* HfNi2Si2 (space group I4/mmm): r2SCAN meta-GGA lattice constant a 3.722 Å, lattice constant c 9.608 Å, density 8.784 g/cm³, mean distance to the nearest neighbour 2.370 Å, shortest distance from Hf to its first shell of neighbours 2.871 Å, longest distance from Hf to its first shell of neighbours 3.039 Å
* C8H18N2Se4 (space group C2/m): HSE06+D3 calculated smallest direct gap 2.644 eV
* CsScTe2 (space group No. 194): evGW@r2SCAN calculated smallest direct gap 3.133 eV
* Sc2VAsO8 (space group Amm2), +2.25% biaxial strain in the (001) plane: GGA-PBEsol median energy of the optical transitions 6.858 eV, mean in-plane stress, positive in tension 3.885 GPa
* In4Ga3AlAs8 (space group P-4m2): HSE06 hybrid DFT calculated smallest direct gap 0.864 eV
* La2Ni3 (space group No. 64), uniaxial [001] strain of -1%: MACE-MPA-0 (machine-learned potential) energy relative to the unstrained cell 0.219 meV/atom, uniaxial stress, positive in tension -0.350 GPa
* AgCuHgGeS4 (space group No. 82), uniaxial [100] strain of -3%: HSE06 hybrid DFT calculated band gap 1.1 eV
* SrCaIrGaO6 (space group No. 8), uniaxial [001] strain of +2%: r2SCAN meta-GGA volume 12 Å³ per atom
* HfW3C2N2 (space group No. 12): r2SCAN meta-GGA density 15.03 g/cm³, mean distance to the nearest neighbour 2.193 Å, lattice constant a 12.53 Å, lattice constant b 2.965 Å, lattice constant c 5.086 Å, β of the conventional cell 113.8 °
* C11H8BrN3O (space group No. 2): HSE06+D3 lattice constant a 5.872 Å, lattice constant b 7.458 Å, lattice constant c 13.45 Å, density 1.770 g/cm³, mean distance to the nearest neighbour 1.178 Å, shortest distance from Br to its first shell of neighbours 1.887 Å [lab value: a = 5.84, b = 7.332, c = 13.336 Å (single crystal, 120 K, single-crystal X-ray diffraction, on the paper's own axes)]
* Ag5Al2 (space group I4/mmm): r2SCAN meta-GGA volume 17 Å³ per atom
* YbNbO4 (space group No. 141): DD-r2SCANH (remark: 4f levels left out) calculated band gap 6.8 eV [lab value: YbNbO4 (C2/c): optical gap = 4.9 eV (from a fit with excitons, not a Tauc plot, at room temperature, by diffuse reflectance, on a powder)]